Computed values

At the SCAN+rVV10 level, AgAlTe2 (No. 31) (+1.6% (100) biaxial strain, out-of-plane dimension fixed) shows a strain energy of 4.471 meV atom⁻¹ and an avg. in-plane stress (+ = tension) of 1.429 GPa.

At the r2SCAN level, Al5As2Bi3 (No. 160) (constrained to the Al5As2Sb3 lattice) shows a mean nearest-neighbour distance of 2.546 Å and a mean Bi-site bond distance (CN = 4) of 2.651 Å.

According to PBEsol, Ba2Sc2P2N (I4/mmm) has a single-crystal elastic constant C33 of 6.29 GPa, a single-crystal elastic constant C44 of 9.62 GPa, a Voigt-Reuss-Hill Poisson ratio ν_VRH of 0.174, a longitudinal wave velocity of the polycrystalline aggregate of 3.687 km/s, a polycrystalline shear wave velocity of 2.316 km/s and a θ_D from the mean sound velocity of 257.0 K.

At the LDA level, AlAuCuHf (No. 216) shows a mean density of states in a window of roughly ±0.2 eV centred on E_F of 0.317 states/eV per atom and a mean magnitude of the group velocity on the Fermi surface of 7.156 10⁵ m/s.

At the PBEsol level, Bi8PdRh3 (No. 12) (remark: doubtful) shows a mean density of states in a window of roughly ±0.4 eV centred on E_F of 0.492 states/eV per atom.

According to PBEsol, SrCa3O4 (P-43m) has an electron effective mass of 0.41 m_e.

According to MACE-MPA-0 (machine-learned potential), HgMgS2 (No. 122) has a lowest optical phonon frequency at Γ (imaginary shown as negative) of 37.89 cm-1.

At the HISS+SOC level, N8Si3Sn3 (No. 166) shows a mean atomic volume of 10.3 Å³ per atom.

At the r2SCAN level, Ga5Nb2Zn (No. 65) (remark: without LO-TO splitting) shows a top zone-centre optical mode of 269 cm-1.

At the PBEsol level, CuIr2Zn (No. 99) (uniaxially strained by -0.75% along [100]) (remark: without LO-TO splitting) shows a top zone-centre optical mode of 229 cm-1.

According to DD-r2SCANH, AlGa3N4 (No. 215) (+2.4% (001) biaxial strain) has a calculated minimum direct energy gap of 3.770 eV. In the lab, AlGa3N4 (alloy, P63mc) shows a band gap of 3.95 eV (film, 106 nm, 300 K, spectroscopic ellipsometry).

At the PET-OMat-S (machine-learned potential) level, NbPtIn (F-43m) shows a bulk modulus of 146 GPa.

According to r2SCAN, C2Ge3Si3 (No. 25) (at a pressure of 6 GPa) has a mean atomic volume of 15.1 Å³ per atom.

At the PET-OMAD-S (machine-learned potential) level, In2Ga2AlSb5 (R3m) (remark: without LO-TO splitting) shows a top zone-centre optical mode of 309 cm-1.

According to GAM, Cs2Ge2O3 (No. 166) has a lowest optical phonon frequency at Γ (imaginary shown as negative) of -32.47 cm-1.

According to PBEsol, NTi has a mean atomic volume of 9.3 Å³ per atom. Measurements on it find a volume of 9.49 Å³/atom (diffraction).

At the PBEsol level, CaCu2GeSi (I4mm) shows a bulk modulus of 96 GPa.

At the LAK level, Bi2CsRbS4 (No. 5) (remark: doubtful: it includes the strain energy of another functional's geometry) shows an E_f of -0.90 eV/atom.

At the r2SCAN+D3(BJ) level, Ag5Pd (No. 155) shows an E_f of -0.05 eV/atom.

At the r2SCAN level, Ba2Ge2RhRu (No. 115) (remark: doubtful: it relaxed to a cell whose proportions differ from the given one's by over 8%) shows a bulk modulus of 21 GPa.

According to PET-MAD-S 1.6 (machine-learned potential), W2TiSi2C5 (R3m) (+3% uniaxial strain along [0001], other dimensions held) has a lowest optical phonon frequency at Γ (imaginary shown as negative) of 58.35 cm-1.

At the HSE06 level, TiPdAu (I4mm) shows a mean atomic volume of 15.9 Å³ per atom.

According to optB86b-vdW, CrNb6 (No. 12) has a calculated band gap of 0.00 eV.

At the HSE06 level, Sn4Zn2S3Se3 (P3m1) shows a mean atomic volume of 31.9 Å³ per atom.